Computed values

HSE06 hybrid DFT gives zinc diarsenide in No. 14 a formation enthalpy of -0.23 eV per atom. Experimentally, it has a formation enthalpy of -73.61 kJ/mol, or -0.2543 eV/atom (emf of a molten-salt cell).
HSE06 hybrid DFT predicts that In26RuN27 in No. 216 has a formation enthalpy of 0.13 eV per atom.
r2SCAN meta-GGA predicts that Cu4CdP10 in No. 160 has a formation enthalpy of -0.12 eV per atom.
HSE06 hybrid DFT gives tetradymite-type Sb2Te2Se in No. 166 a calculated minimum direct band gap of 0.21 eV. As measured, it has a band gap of 0.34 eV (296 K, optical transmission).
r²SCAN+rVV10 gives In3Se4 in R-3m a formation enthalpy of -0.65 eV per atom.
r2SCAN meta-GGA gives HoNbGe in No. 129 a formation enthalpy of -0.76 eV per atom.
r2SCAN meta-GGA gives the (114) surface of PrGa2Al2 in I4/mmm a specific surface energy of 0.85 J m⁻².
r2SCAN meta-GGA predicts that the (100) surface of Cu16Cd7SnSi8S32 in Cm has a specific surface energy of 0.24 J m⁻².
r2SCAN meta-GGA gives Hf2Ge in No. 62 (remark: the magnetic order is undecided) a site magnetic moment (max.) of 0.19 Bohr magnetons, a saturation magnetisation μ_0M_s of 0.00 T, a magnitude of the spin polarization at the Fermi level of 0.00 % and an energy advantage of parallel spin alignment over the best alternative arrangement of -2 meV per magnetic atom.
r²SCAN+rVV10 gives TcIn32As7P24 in No. 1 a mass density of 5.06 g cm⁻³, an E_hull (compound itself excluded from the hull) of 72 meV per atom and a cohesive energy (E_coh) of 3.37 eV per atom.
r2SCAN meta-GGA gives CaTiGeO5 in C2/c a shear modulus G of 37 GPa and a modulus of elasticity of 101 GPa.
r²SCAN+rVV10 predicts that TlPm4Te3 in No. 65 has an elongation of the equilibrium crystal shape of 1.05, a flatness of the minimum-surface-energy crystal shape of 1.004, an area-weighted mean surface energy from the Wulff construction of 0.70 J m⁻², an E_form (5 nm NP) of -1.231 eV per atom and a particle sphericity from the Wulff construction of 0.81.
DD-r²SCANH with spin-orbit coupling predicts that Al2GeTe in No. 122 has a calculated band gap E_g of 1.60 eV.
r²SCAN+rVV10 predicts that the trithiazyl trifluoride(10-11) surface in No. 148 has a specific surface energy of 0.18 J m⁻².
r²SCAN+rVV10 predicts that ordered ZnGeSb0.5P1.5 in No. 5 has a mass density of 4.72 g cm⁻³, an E_hull (compound itself excluded from the hull) of 43 meV per atom and a cohesive energy (E_coh) of 3.29 eV per atom.
r²SCAN+rVV10 gives uranium dodecaboride in No. 225 a formation enthalpy of -0.28 eV per atom. Experimentally, UB12 (Fm-3m) has a formation enthalpy of -103.5 kcal/mol (298 K).
r2SCAN meta-GGA gives Cu7Ag3 in No. 123 a K_0 of 135 GPa.
G0W0 from r²SCAN predicts that YAlO3 in Pnma (start: r²SCAN) has a lowest direct E_g^QP (G0W0 from r2SCAN) of 8.46 eV and an offset of the smallest direct gap above the band gap in G0W0 starting from r2SCAN of 0.02 eV.
r²SCAN+rVV10 predicts that the RbTb2Ag3Te5(041) surface in No. 63 (remark: perhaps lowered by a distortion) has a specific surface energy of 0.48 J m⁻².
r2SCAN meta-GGA predicts that the PrYMg6(01-18) surface in No. 166 (remark: on (01−18), nearest to Mg) has a r2SCAN dissociative adsorption energy of H2 (adjacent fragments) of -1.07 eV.
r2SCAN meta-GGA predicts that the In2Ti2O7(010) surface in No. 12 has a specific surface energy of 1.17 J m⁻².
r2SCAN meta-GGA gives the neutral Va_N defect in CaGeN2 in No. 122 a net magnetic moment of the vacancy supercell relative to the pristine supercell of 1 Bohr magnetons.
HSE06+D3 gives Ga2S3 in R-3m a net spin moment of 0.00 μ_B/atom.
r²SCAN+U predicts that UO3 in Pm-3m has a K_0 of 163 GPa.